First-principles data

1. platinum telluride (PtTe) (#194): DFT-PBE cell volume per atom 22.5 Å³/atom; vs observed: volume 19.93 Å³/atom (diffraction)
2. 2H-InAs: DFT-PBEsol cell volume per atom 28.2 Å³/atom; vs observed: InAs (F-43m): volume 27.79 Å³/atom (diffraction)